PBE+D3(BJ) predicts that AuSbPI (Pmc21) (at 4 GPa) has a maximum first-shell Au–neighbour separation r_max of 2.819 Å and a relative volume variation of -5.399 %.
GGA-PBE predicts that Gd2O2Se (P-3m1) (uniaxial strain ε = -1.2% along [0001]) has an average lateral strain of 0.337 %.
rev-vdW-DF2 gives GeSb2SeTe3 (R3m) ((0001)-plane biaxial strain: -1.6%) a V/N of 28.5 Å^3/atom.
GGA-PBE gives ordered Sr0.5Ca0.5ZrO3 (P4/mmm) (remark: doubtful) a hole eff. mass (directional harmonic avg.) of 1.302 mₑ.
GGA-PBE gives AuCuFe2Bi2 (P-4m2) a calculated density of 11.67 g/cm³, an average nearest-neighbour interatomic distance of 2.721 Å, a lattice parameter along the a axis of 3.852 Å, a lattice constant c of 7.578 Å and a mean distance d_avg of the 5 nearest atoms from the Bi site of 2.898 Å.
GGA-PBE gives shandite-type Co3InSnS2 a V/N of 15.8 Å^3/atom.
r²SCAN gives lonsdaleite (C) (P63/mmc) (+1.6% biaxial strain in the (0001) plane, other dimensions held) a ΔE vs. the undeformed cell of 11.32 meV per atom and an average in-plane normal stress (+ tensile, − compressive) of 19.92 GPa.
GGA-PBEsol predicts that NbTaC2 (R-3m) (on the lattice of HfTaC2) has a lowest ω_opt(Γ) (< 0 if imaginary) of 80.38 cm⁻¹.
GW (G0W0@PBE) predicts that α-LiAlO2 (R-3m) (at 3 GPa) has a theoretical direct gap Eg,dir of 9.273 eV.
revPBE gives Sn2GeC (P-4m2) (-1% biaxial strain in the (001) plane) (remark: doubtful) an electronic density of states near the Fermi level (within about 0.2 eV) of 0.143 states/eV per atom.
GGA-PBEsol predicts that ordered Ge1.5Si1.5N4 (R3) (uniaxial strain ε = -2.4% along [0001]) (remark: doubtful) has a hole eff. mass (directional harmonic avg.) of 1.314 mₑ and a ΔE vs. the undeformed cell of 8.192 meV per atom.
r²SCAN predicts that FeCo2Ni (P4/mmm) has a V/N of 10.9 Å^3/atom.
GGA-PBE predicts that Al2S3 (R-3c) ((0001)-plane biaxial strain: -3%) has a ΔE vs. the undeformed cell of 22.16 meV per atom and an average in-plane normal stress (+ tensile, − compressive) of -6.975 GPa.
HSE06@PBE gives ZnSiCl6 (R-3) a theoretical VBM–CBM gap of 3.39 eV.
GGA-PBEsol gives Ta3VO10 (Pm) ((001)-plane biaxial strain: +1.5%) a theoretical direct gap Eg,dir of 1.558 eV.
GGA-PBEsol gives zincblende GaN (F-43m) (under 4 GPa) a V/N of 11.1 Å^3/atom. Experiment gives GaN (P63mc) at ambient pressure a volume of 11.52 Å³/atom (diffraction).
PET-MAD-S 1.6+D3(BJ) (machine-learned potential) predicts that InAl2BN4 (Cm) has a V/N of 10.1 Å^3/atom.
GGA-PBEsol predicts that ordered MgSn0.5Ge0.5O3 (Cm) ((100)-plane biaxial strain: -1.5%) has a maximum first-shell Ge–neighbour separation r_max of 1.852 Å and a strain along the (100) plane normal of 1.596 %.
GGA-PBE gives Ni (Fm-3m) a V/N of 10.9 Å^3/atom. In experiments on it, the volume is 10.94 Å³/atom (diffraction).
GLLB-SC gives wurtzite AlP (keeping the GaP lattice) a hole eff. mass (directional harmonic avg.) of 0.502 mₑ.
GGA-PBEsol predicts that B2 NiAl (keeping the RuAl lattice) has a net magnetic moment μ of 0.00 μB per atom.
GGA-PBEsol gives PdNiGeSi (Pm) an electronic density of states near the Fermi level (within about 0.2 eV) of 0.256 states/eV per atom.
PET-OMat-S (machine-learned potential) predicts that Ti2VMoN2 (Imm2) (uniaxial strain ε = -1% along [010]) has a ΔE vs. the undeformed cell of 1.057 meV per atom and a uniaxial tensile stress (negative in compression) of -2.898 GPa.
HSE03 predicts that scheelite ThGeO4 ((001)-plane biaxial strain: -1.5%) has a theoretical direct gap Eg,dir of 5.941 eV.
rVV10 gives BaPbZr2O6 (Pmm2) (+1.5% uniaxial strain along [001]) a V/N of 15.3 Å^3/atom.
MS2 gives TiO2 (P6_422) ((0001)-plane biaxial strain: -1%) a theoretical VBM–CBM gap of 3.82 eV. Experimentally, unstrained TiO2 (phase not stated) has a band gap of 3.03 eV (0 K, direct).
GGA-PBE gives Ta5Fe4P4 (I4/m) a net magnetic moment μ of 0.18 μB per atom.
GGA-PBE gives HfNbTi2O8 (Pmmm) ((100)-plane biaxial strain: -1%) a V/N of 11.5 Å^3/atom.
GGA-PBEsol predicts that La2Cu2I (P-6m2) (keeping the La2Ni2I lattice) has an average nearest-neighbour interatomic distance of 2.824 Å and a mean distance d_avg of the 3 nearest atoms from the Cu site of 2.345 Å.
PBE+D4 gives a sheet of Bi2Se3 a formation energy of -0.33 eV per atom.
GGA-PBE gives NiPt (Pm-3m) an electronic density of states near the Fermi level (within about 0.2 eV) of 1.699 states/eV per atom.
PET-OMat-S (machine-learned potential) predicts that OsFe3B4 (Pm) ((001)-plane biaxial strain: +2%) has a V/N of 8.8 Å^3/atom.